DFT results

Calculations on rock salt ZnO (+1% uniaxial strain along [001]) with r²SCAN yield a lowest q = 0 optical phonon frequency ν_opt (minus sign if imaginary) of 205.0 cm^-1.
With HSEsol, we obtain for PbSn4GeSi2 (Cm) (-1.5% biaxial strain in the (001) plane) an electronic density of states near the Fermi level (within about 0.2 eV) of 0.037 states/eV per atom, a strain energy of 4.128 meV atom⁻¹ and an average in-plane normal stress (+ tensile, − compressive) of -1.585 GPa.
With SCAN, we obtain for BaAu2 (P6/mmm) a computed E_g of 0.00 eV.
Calculations on black P (Cmce) (-2.25% uniaxial strain along [100], other dimensions held) with r2SCAN+D3(BJ) yield a mean nearest-neighbour (NN) spacing of 2.187 Å, a shortest P–neighbor distance in the first coordination shell of 2.187 Å and a longest P bond length in the first coordination shell of 2.250 Å.
With LDA, we obtain for Sn2Cu2Ag (P-6m2) a lowest q = 0 optical phonon frequency ν_opt (minus sign if imaginary) of -45.83 cm^-1.
Calculations on Cd2HgS2Se (I-4m2) with PET-OMAD-S (machine-learned potential) yield an elastic stiffness constant C44 of 20.29 GPa, a Poisson's ratio ν_H in the Hill approximation of 0.386, a longitudinal acoustic velocity (polycrystalline average) of 3.491 km s⁻¹, a polycrystalline shear wave velocity of 1.502 km s⁻¹ and a Debye temperature from elastic constants of 170.6 K.
Calculations on Ag2KFrTe2 (P-3m1) with PBEsol yield a lowest q = 0 optical phonon frequency ν_opt (minus sign if imaginary) of 35.69 cm^-1.
Calculations on Al3InSbAs3 (P3m1) with PBEsol yield a bulk modulus B_0 of 62 GPa.
Calculations on TiSe (P6_3/mmc) (+1% uniaxial strain along [0001], other dimensions held) with LDA (remark: without LO-TO splitting) yield an ω_max(Γ) of 267 cm^-1.
Calculations on Cu3Au2 (I4/mmm) (at 3 GPa) with SevenNet-0 (machine-learned potential) yield a V/N of 14.1 A^3/atom.
Calculations on N2S3O2 (C2/c) (at 8 GPa) with r2SCAN+D3(BJ) yield a lattice parameter a of 15.28 Å, a length of lattice vector b of 4.186 Å, a unit-cell parameter c of 5.737 Å, a density of 2.859 g/cm^3, a mean nearest-neighbour (NN) spacing of 1.512 Å and a shortest S–neighbor distance in the first coordination shell of 1.472 Å. Experiment gives N2S3O2 (C2/c) a = 16.329, b = 4.518 Å (X-ray structure determination, on the paper's own axes).
Calculations on Ag2ZrCl6 (R-3) with r2SCAN+D3(BJ) yield a lattice parameter a of 6.587 Å, a unit-cell parameter c of 17.49 Å, a density of 3.939 g/cm^3, a mean nearest-neighbour (NN) spacing of 2.502 Å, a shortest Zr–neighbor distance in the first coordination shell of 2.475 Å and a longest Zr bond length in the first coordination shell of 2.475 Å.
Calculations on Li6OTe2 (P-3m1) with DD-RSH-CAM yield a computed E_g of 2.84 eV.
With AM05, we obtain for ScRhAu2 (P4/mmm) (+3% uniaxial strain along [110]) an electronic density of states near the Fermi level (within about 0.2 eV) of 0.131 states/eV per atom, a strain energy of 6.132 meV atom⁻¹ and a stress along the uniaxial loading direction (positive for tension) of 3.901 GPa.
Calculations on PdNiMnO6 (P312) with rVV10 yield a magnetic moment of 0.33 μB per atom.
Calculations on TiY3N4 (Cmmm) with PBEsol+DMFT yield a largest local d moment surviving at long times in the paramagnet of 0.092 Bohr magnetons, a maximum equal-time d-shell moment of 1.352 Bohr magnetons and a quasiparticle mass enhancement of 1.109.